{"formula": "TmCoSi2", "sg": "Cmcm, #63", "xc": "DFT (r2SCAN)", "volume [Å³ per atom]": 16}
{"formula": "ScPd3Zn2", "sg": "Cmmm, #65", "xc": "DFT (r2SCAN)", "volume [Å³ per atom]": 15}
{"formula": "CdSnSbP", "sg": "Cc, #9", "xc": "r2SCAN+rVV10", "volume [Å³ per atom]": 29}
{"formula": "chalcopyrite CuInS2", "sg": "I-42d", "xc": "HSE06+D3", "volume [Å³ per atom]": 21, "expt.": "volume 21.20 Å³/atom (diffraction)"}
{"formula": "BaSb2P", "sg": "C2/m, #12", "xc": "r2SCAN+rVV10", "volume [Å³ per atom]": 32}
{"formula": "Ag2SeCl6", "sg": "R-3", "xc": "r2SCAN+D4", "volume [Å³ per atom]": 24}
{"formula": "AgCuZnSnTe4", "sg": "I-4", "xc": "r2SCANh", "volume [Å³ per atom]": 30}
{"formula": "HfMnPt6", "sg": "P4/mmm", "xc": "DFT (r2SCAN)", "volume [Å³ per atom]": 16}
{"formula": "La3Ni2Ga3", "sg": "C2/m, #12", "xc": "DFT (r2SCAN)", "volume [Å³ per atom]": 22}
{"formula": "(SeClF5)(SeF6)11", "sg": "P1, #1", "xc": "optB86b-vdW", "volume [Å³ per atom]": 14}
{"formula": "Ta24NbW7", "sg": "Fm-3m, #225", "xc": "DFT (r2SCAN)", "volume [Å³ per atom]": 17}
{"formula": "Zr5C3As2", "sg": "R-3m", "xc": "DFT-PBEsol", "volume [Å³ per atom]": 15}
{"formula": "Zn8CrTa15N32", "sg": "P1, #1", "xc": "DFT (r2SCAN)", "volume [Å³ per atom]": 12}
{"formula": "BaPdGe2", "sg": "Pmmn, #59", "xc": "r2SCAN+rVV10", "volume [Å³ per atom]": 24}
{"formula": "CrB-type CaSi", "sg": "Cmcm, #63", "xc": "DFT (r2SCAN)", "volume [Å³ per atom]": 24, "expt.": "volume 24.22 Å³/atom (diffraction)"}
{"formula": "CuHgInTe3", "sg": "C2221", "xc": "r2SCAN+rVV10", "volume [Å³ per atom]": 31}
{"formula": "CsTaB2O6", "sg": "Pmn2_1, #31", "xc": "HSE06+D3", "volume [Å³ per atom]": 14, "expt.": "volume 14.41 Å³/atom (diffraction)"}
{"formula": "AgInW2O8", "sg": "P2/c, #13", "xc": "DFT (r2SCAN)", "volume [Å³ per atom]": 13, "expt.": "volume 12.95 Å³/atom (diffraction)"}
{"formula": "BaAgHg", "sg": "P-6m2, #187", "xc": "DFT (r2SCAN)", "volume [Å³ per atom]": 31}
{"formula": "ErPdPb", "sg": "P-62m, #189", "xc": "DFT (r2SCAN)", "volume [Å³ per atom]": 22}
{"formula": "KLiS", "sg": "P6_3/mmc, #194", "xc": "DFT (r2SCAN)", "volume [Å³ per atom]": 23}
{"formula": "Ni3Sn4", "sg": "C2/m, #12", "xc": "r2SCAN+rVV10", "volume [Å³ per atom]": 18, "expt.": "volume 17.86 Å³/atom (diffraction)"}
{"formula": "W8Cr", "sg": "I4/mmm, #139", "xc": "DFT (r2SCAN)", "volume [Å³ per atom]": 15}
{"formula": "Si2BP", "sg": "I-42d, #122", "xc": "DFT (r2SCAN)", "volume [Å³ per atom]": 15}
{"formula": "RbCuZrTe3", "sg": "P2_1/m, #11", "xc": "r2SCAN+rVV10", "volume [Å³ per atom]": 32}
{"formula": "Zr7Co3", "sg": "P6_3mc, #186", "xc": "DFT (r2SCAN)", "volume [Å³ per atom]": 19}
{"formula": "Cs2SeS", "sg": "Imm2", "xc": "DFT (r2SCAN)", "volume [Å³ per atom]": 46}
{"formula": "Lu3Tl", "sg": "P6_3/mmc, #194", "xc": "DFT (r2SCAN)", "volume [Å³ per atom]": 26}
{"formula": "Ca2Ni16Ga", "sg": "R3m, #160", "xc": "DFT (r2SCAN)", "volume [Å³ per atom]": 12}
{"formula": "Ta16SnC8As7", "sg": "P-6m2", "xc": "DFT (r2SCAN)", "volume [Å³ per atom]": 14}
{"formula": "GaAl7Ge8O28", "sg": "P1, #1", "xc": "hybrid DFT (HSE06)", "volume [Å³ per atom]": 12}
{"formula": "Hf16H", "sg": "P3m1", "case": "no spin", "xc": "DFT (r2SCAN)", "volume [Å³ per atom]": 21}